First-principles data

r2SCAN predicts that ScCu₄In [F4̄3m] has a G-modulus of 68 GPa and a Young's modulus E of 173 GPa.
r2SCAN gives Ti₂Ni [Fd3̄m] an atomic volume of 15 A^3/atom. When it is measured, the volume is 14.94 Å³/atom (diffraction).
r2SCAN+U (on a learned potential's structures, which DFT didn't relax again where its forces were small, with any size correction from that potential's own relaxations) predicts that AlPO4 [Pnma] has a migration energy E_m of H_i along the easiest route of 0.204 eV.
r2SCAN predicts that RhPd₇ [Fm3̄m] has a ρ of 11.82 g/cc, a formation energy with respect to competing phases of 41 meV/atom, an E_coh of 4.23 eV/atom and a density of states at the Fermi level of 1.41 per eV per atom.
r2SCAN gives CuGaOS [P4/nmm] a ρ of 4.96 g/cc, a formation energy with respect to competing phases of 134 meV/atom and an E_coh of 4.16 eV/atom.
r2SCANh predicts that Ca₃GeN [Pm3̄m] has an atomic volume of 22 A^3/atom. Experimentally, it has a volume of 21.53 Å³/atom (diffraction).
PBE0 predicts that double perovskite La₂ZnTiO₆ has an E_g^PBE0 of 5.44 eV. As measured, it has a band gap of 3.9 eV (powder, diffuse reflectance).
r2SCAN+rVV10 gives NH4BAsO4F [Cc] a calculated band gap of 5.4 eV.
HSE06+D3 predicts that TbZnPO [R3̄m] (remark: 4f moments left out) has a net magnetization of 0.0 μB/atom.
r2SCAN predicts that the bromine interstitial in CoNi₃Si₄ [P2₁/m] has a relaxation volume of one Br interstitial of 30.7 Å^3 and a change in total cell magnetisation on addition of one bromine atom of 0.00 μ_B.
r2SCAN predicts that Hf₃CoGe₃ [C2/m] has a B_0 of 154 GPa.
r2SCAN gives La₃IrCd₃ [R3̄] a ΔE_f of -0.5 eV/atom.